Compound	Symmetry	System	Functional	Remark	Result	measured
TaNb$_{2}$Cr$_{2}$Mo	Cmmm	-	SCAN	-	DOS within ~0.2 eV of E$_{F}$ 0.759 states/eV per atom	-
BaGeP$_{2}$	I$\bar{4}$2d	-	PBEsol	doubtful	static k value 19.2	-
Sr$_{6}$PtAg	Amm2	-	r2SCAN+D3(BJ)	-	DOS within ~0.2 eV of E$_{F}$ 0.818 states/eV per atom	-
In$_{2}$ZnSnN$_{4}$	Pm	-	PBEsol	-	mean In-site bond distance (CN = 4) 2.143 Å	-
cubic Cs₂KAlCl₆	Fm3̄m	-	MACE-MPA-0 (machine-learned potential)	-	volume per atom 31.6 A^3/atom	-
antifluorite Mg$_{2}$Si	-	ε_[001] = +1.2%, uniaxial	r2SCAN	-	strain energy per atom 1.140 meV atom⁻¹; axial stress under uniaxial loading (tensile positive) 1.430 GPa	-
Cr$_{3}$Si	Pm$\bar{3}$n	-	LDA	-	volume per atom 10.9 A^3/atom	volume 11.81 Å³/atom (diffraction)
Ga$_{3}$AlN$_{4}$	I$\bar{4}$2m	(001) biaxial strain, ε = -1.2%	PET-MAD-S 1.6 (machine-learned potential)	-	strain energy per atom 2.851 meV atom⁻¹; average in-plane stress (tensile positive) -3.470 GPa	-
Ni$_{2}$Al$_{3}$	I4/mmm	-	AM05+SOC	-	DOS within ~0.2 eV of E$_{F}$ 0.264 states/eV per atom	-
wurtzite GaP	P63mc	-	r2SCAN	-	volume per atom 20.2 A^3/atom	GaP (F-43m): volume 20.24 Å³/atom (diffraction)
TiRh$_{4}$Zn$_{2}$Mg	P4/mmm	fixed TiRh$_{4}$Zn$_{2}$Al cell	PBEsol	-	calculated bandgap 0.00 eV	-
Ag$_{2}$SnSb$_{2}$	R$\bar{3}$m	-	rSCAN	doubtful: it includes the strain energy of another functional's geometry	ΔE$_{f}$ 0.19 eV per atom	-
Ge3Si	Pmma	-	LDA	without LO-TO splitting	maximum zone-center phonon frequency (no LO-TO splitting) 405 cm-1	-
Cs$_{2}$LaBiSe$_{4}$	P2/m	-	PBEsol+D3(BJ)	-	volume per atom 32.6 A^3/atom	-
Ac2Lu2Te5S	Cm	-	HSE06	-	calculated bandgap 0.72 eV	-
Sc$_{2}$Au$_{3}$Zn	P$\bar{3}$m1	-	HSE06	-	ΔE$_{f}$ -0.70 eV per atom	-
BaCaN4	C2	-	r2SCAN+D4	-	DOS within ~0.4 eV of E$_{F}$ 0.469 states/eV per atom	-
BeCu$_{2}$BrCl$_{3}$	Cm	(010) biaxial strain, ε = -2.4%	HSE06	-	volume per atom 21.5 A^3/atom	-
Zr$_{2}$GaN	R$\bar{3}$m	fixed Ti$_{2}$GaN cell	PET-OMat-S (machine-learned potential)	-	lowest ω$_{opt}$(Γ) (< 0 if imaginary) 172.7 cm-1	-
BaCaZn	P4/mmm	-	r2SCAN	-	cell parameter a 3.928 Å; c-axis length 14.26 Å; mass density 3.663 g/cc; average nearest-neighbour interatomic distance 3.340 Å	-
NiGa2Se4	P-42m	-	HSE06	-	total magnetic moment per atom 0.29 Bohr magnetons per atom	-
Bi2O2Se	I4/mmm	+3% biaxial strain in the (110) plane	SCAN+rVV10	-	strain energy per atom 15.76 meV atom⁻¹; average in-plane stress (tensile positive) 4.522 GPa	-
KRbAg$_{2}$O$_{4}$	Amm2	-	PBEsol	-	static k value 6.9	-
YBaCuFeO$_{5}$	P4mm	ε_[001] = +2%, uniaxial	HSE06	not the ground state	volume per atom 13.1 A^3/atom	-